In the lab, undoped RuGe (B20 cubic, P213) shows a band gap of 0.15 eV (ceramic, electrical resistivity). HSE06 gives Br substituting for Ge in B20 RuGe in P213 (1 in 16) a calculated largest energy gap near the Fermi level of 0.284 eV and a calculated energy gap between occupied and unoccupied states of 0.000 eV.

As measured, Sr2InSbO6 (P21/c) has an optical gap of 4.0 eV (roughly, leaving aside a weak absorption at lower energies, at room temperature, by diffuse reflectance, on a powder). DSH gives Sr2InSbO6 in C2/m, No. 12 a calculated largest energy gap near the Fermi level of 4.892 eV and a calculated energy gap between occupied and unoccupied states of 4.892 eV.

PBEsol predicts that Cd substituting for Ag in AgP3O8 in C2/m (1 in 4) has a calculated largest energy gap near the Fermi level of 2.035 eV and a calculated energy gap between occupied and unoccupied states of 0.098 eV.

HSE06 predicts that a Pb dopant on a Sr site in SrPdF4 in I4/mcm, No. 140 (1 in 4) (remark: doubtful) has a calculated largest energy gap near the Fermi level of 3.635 eV.

TASK predicts that a neutral S vacancy defect (site 1 of 7) in HfZr3S7Se in P3m1, No. 156 (36-atom cell) has a calculated largest energy gap near the Fermi level of 0.517 eV and a calculated energy gap between occupied and unoccupied states of 0.000 eV.

HSE06 predicts that a S dopant on a Cl site in Ba3In2O5Cl2 in I4/mmm, No. 139 (1 in 4) has a calculated largest energy gap near the Fermi level of 2.247 eV, a calculated energy gap between occupied and unoccupied states of 0.000 eV, a M_tot per cell of 1 Bohr magnetons and a maximum site-projected spin moment of 0.367 Bohr magnetons.

HSE06 predicts that a P dopant on a Ge site (site 1 of 6) in SnGe3Si in Cm, No. 8 (1 in 18) has a calculated largest energy gap near the Fermi level of 0.464 eV and a calculated energy gap between occupied and unoccupied states of 0.000 eV.

HSEsol predicts that neutral antisite Si on the C sublattice (site 1 of 4) in SnSi5C6 in Pmm2, No. 25 (48-atom cell) has a calculated largest energy gap near the Fermi level of 0.718 eV and a calculated energy gap between occupied and unoccupied states of 0.718 eV.